crystal & space group & system & functional & remark & result & observed \\
\hline
BeIBr & Ima2, orthorhombic & -2.4% biaxial strain in the (001) plane & HSE06@PBE & - & theoretical E$_g$ 5.4 eV & - \\
HgZnSeTe & R3m, rhombohedral & +1.2% biaxial strain in the (0001) plane & Stillinger-Weber (force field) & without LO-TO splitting & highest-frequency Γ mode without LO–TO splitting 288 cm^-1 & - \\
cubic PbTiO3 & Pm-3m & - & HSE06 & - & theoretical E$_g$ 2.8 eV & - \\
BaSrTiSnO$_6$ & P4/nmm, tetragonal & - & PBE & doubtful & directionally averaged hole effective mass (harmonic mean) 1.123 m_e & - \\
NiMoSi & P$\bar{6}$2m, hexagonal & at 3 GPa & BLYP & - & theoretical E$_g$ 0.0 eV & - \\
Ba$_2$ZrHfO$_6$ & Fm$\bar{3}$m, cubic & - & PBE & - & enthalpy of formation -3.4 eV atom⁻¹ & - \\
Mo$_6$SbS$_8$ & R$\bar{3}$, rhombohedral & +3% biaxial strain in the (0001) plane & CHGNet 0.3.0 (machine-learned potential) & - & total energy per atom referenced to zero strain 3.677 meV per atom; half-trace of the in-plane stress tensor (compression negative) 0.808 GPa & - \\
AlTaO$_4$ & Cmc2$_1$, orthorhombic & at 10 GPa & PBEsol & - & volume per atom 11 Å³ per atom & AlTaO4 (C2/m) at ambient pressure: volume 11.73 Å³/atom (diffraction) \\